DFT results

According to AM05, YIn4N5 (Immm) (on the lattice of YSc4N5) has a calculated Eg (direct) of 0.576 eV.
According to HSE06@PBE, InF3 (Pm-3m) (-2.4% biaxial strain in the (001) plane) has a calculated Eg (direct) of 7.028 eV. Measurements on unstrained InF3 (R-3c) find a band gap of 8.2 eV.
At the HSE06@PBE level, AgLuCs2I6 (Fm-3m, #225) shows a calculated Eg (direct) of 3.242 eV.
At the DFT (PBE) level, BaTiO3 (Pm-3m) (on the lattice of BaSnO3) shows a calculated Eg (direct) of 1.745 eV. As measured, unstrained BaTiO3 (Pm-3m) has a band gap of 3.41 eV (thermal gap from high-temperature equilibrium conductivity (above 600 C), conductivity minimum vs PO2).
At the HSE06 hybrid DFT level, a 2D sheet of SrGeO2 shows a calculated Eg (direct) of 3.174 eV.
According to DFT (PBE), β-B2HfO5 has a calculated Eg (direct) of 4.582 eV.
According to PBE0@PBE, HfZrO4 (P21) has a calculated Eg (direct) of 6.485 eV.
According to HSE06 hybrid DFT, Al2InNP2 (I-4m2, #119) has a calculated Eg (direct) of 1.007 eV.
At the r2SCAN meta-GGA level, hexagonal La2O3 (P-3m1) (+3% uniaxial strain along [11-20]) shows a calculated Eg (direct) of 4.397 eV. Experiment gives La2O3 (C-form, Ia-3) an optical gap of 5.6 eV (film, onset of strong absorption, UV absorption edge).
According to DFT (PBEsol), CsCl-type caesium bromide has a calculated Eg (direct) of 4.462 eV. Experimentally, it has a band gap of 7.5 eV (mean value).
At the r2SCAN+D3(BJ) level, MgGeN2 (P3m1) (+1.6% uniaxial strain along [0001], other dimensions held) shows a calculated Eg (direct) of 0.584 eV. Measurements on MgGeN2 (Pna21) find a band gap of 4.28 eV (film, optical transmittance).
According to HSE06@PBE, LiNaSb2F12 (R-3m, #166) has a calculated Eg (direct) of 7.390 eV.